Simulation summary

Ta$_2$B (#63) | PBE | volume: 13.7 Å³ per atom [experiment: Ta2B (I4/mcm): volume = 13.56 Å³/atom (diffraction)]
Na2Ag2SiS4 (Fddd) | r²SCAN+rVV10 | volume: 21.6 Å³ per atom